Simulation summary

crystal & space group & case & theory & remark & result & measured \\
\hline
LaRuB & P21/c, No. 14 & - & r2SCAN & - & magnetic moment per atom 0.00 μB per atom & - \\
MgCN2 & R-3m & no spin & r2SCAN+rVV10 & - & density ρ 2.50 g/cc; atomisation energy per atom 5.57 eV atom⁻¹ & - \\
Cu3As2 & R32 & - & r2SCAN+rVV10 & - & magnetic moment per atom 0.00 μB per atom & - \\
CrB5 & P-6m2, No. 187 & - & r2SCAN & - & max. atomic moment 1.51 μ_B; volume magnetization μ0M 0.00 T; abs((N_↑ − N_↓)/(N_↑ + N_↓)) at EF 0.00 % & - \\
ScGaAl2O6 & Pna21, No. 33 & - & G0W0 from r2SCAN, before the exciton & - & theoretical G₀W₀ quasiparticle gap (excitonic effects neglected) 7.00 eV & - \\
ScMnC2 & Amm2, No. 38 & - & r2SCAN & - & G 101 GPa; modulus of elasticity 248 GPa & - \\
Sc2Sn3N4 & P3m1 & - & r2SCAN+rVV10 & - & density ρ 6.17 g/cc; E_hull (compound itself excluded from the hull) 68 meV per atom; atomisation energy per atom 5.17 eV atom⁻¹; density of states at the Fermi level 0.12 per eV per atom & - \\
hcp FeH & - & - & r2SCAN & - & average volume per atom 6.8 Å^3/atom & - \\
Zr6RuO & P-1, No. 2 & - & r2SCAN & - & bulk modulus 129 GPa & - \\
RuPoBr6 & R-3m & - & r2SCAN+rVV10 & - & average volume per atom 38.1 Å^3/atom & - \\
FeSiO4 & C2/c, No. 15 & double counting: following, bands: pbesol, kelvin: 600 & PBEsol+DMFT at 600 K, paramagnetic & - & paramagnetic DFT+DMFT gap 1.1 eV; largest screened local moment along one axis from paramagnetic DMFT 3.87 μ_B; maximum root-mean-square z component of the instantaneous local moment in DMFT 3.98 μ_B & - \\
Pd2InF7 & P-1 & - & r2SCAN & the magnetic order is undecided & magnetic moment per atom 0.05 μB per atom & - \\
RuAl2Si & Cmcm, No. 63 & - & r2SCAN & - & density ρ 5.18 g/cc; E_hull (compound itself excluded from the hull) 70 meV per atom; atomisation energy per atom 5.04 eV atom⁻¹; density of states at the Fermi level 0.33 per eV per atom & - \\
Sr2MnTc3O9 & Pnma, No. 62 & - & r2SCAN+U & - & bulk modulus 190 GPa & - \\
Ti2NbO5 & C2, No. 5 & - & r2SCAN+U & - & theoretical electronic band gap 0.62 eV & - \\
NiMnTi2O6 & R3 & - & r2SCAN+U & - & density ρ 4.84 g/cc; E_hull (compound itself excluded from the hull) 30 meV per atom & - \\
BaSO4 & P4/nmm, No. 129 & - & r2SCAN+rVV10 & - & average volume per atom 14.1 Å^3/atom & BaSO4 (Pnma): volume 14.45 Å³/atom (diffraction) \\
Bi4O5S & Pcc2, No. 27 & - & r2SCAN+rVV10 & - & average volume per atom 17.4 Å^3/atom & - \\
MnCo3 & P63/mmc, No. 194 & - & r2SCAN & - & magnetic moment per atom 2.19 μB per atom & Co0.75Mn0.25 (alloy, Fm-3m): saturation moment per atom 0.5 μB (magnetisation) \\
Ti5VN8 & F-43m & - & r2SCAN & - & G 111 GPa; modulus of elasticity 290 GPa & - \\
Al9P & Cmcm, No. 63 & - & r2SCAN & - & E_form 0.01 eV atom⁻¹ & - \\
CrVO3 & R-3 & - & r2SCAN+U & - & max. atomic moment 2.41 μ_B; volume magnetization μ0M 0.00 T; ferromagnetic stabilization energy relative to the lowest competing magnetic order -22 meV per magnetic atom & - \\
Cu2ZrGeO6 & P2/c, No. 13 & - & r2SCAN & - & density ρ 5.90 g/cc; E_hull (compound itself excluded from the hull) 48 meV per atom; atomisation energy per atom 5.38 eV atom⁻¹ & - \\
Cr2Ge & P-62m, No. 189 & - & r2SCAN & - & magnetic moment per atom 0.05 μB per atom & - \\
VPO5 & P3m1 & no spin & r2SCAN & - & density ρ 2.64 g/cc; atomisation energy per atom 5.29 eV atom⁻¹ & - \\
KGd4H3Br8 & P-6m2, No. 187 & - & r2SCAN & - & E_form -1.71 eV atom⁻¹ & - \\
Rh2Si2Se & P21, No. 4 & - & r2SCAN+rVV10 & - & average volume per atom 15.7 Å^3/atom & - \\
Fe3RhSi4 & R3 & double counting: fixed, bands: r2scan, kelvin: 600 & r2SCAN+DMFT at 600 K with a fixed double counting & - & percentage of magnetic-ion-derived states at the poorer edge of the DMFT gap Eg, reported as 0 if Eg is zero or set by a wide band 0.00 % & - \\
CoAu2Mo2Te5 & P21/m, No. 11 & - & r2SCAN+rVV10 & the magnetic order is undecided & magnetic moment per atom 0.08 μB per atom & - \\
Ca3Co2O5 & Pmn21, No. 31 & - & r2SCAN+U & - & theoretical direct band gap 1.86 eV & - \\
Bi5Fe7O18 & C2, No. 5 & - & r2SCAN & - & max. atomic moment 3.89 μ_B; volume magnetization μ0M 0.14 T; ferromagnetic stabilization energy relative to the lowest competing magnetic order -256 meV per magnetic atom & - \\
ReCoCu2AuGe & P4/nmm, No. 129 & - & r2SCAN & - & E_form 0.06 eV atom⁻¹ & - \\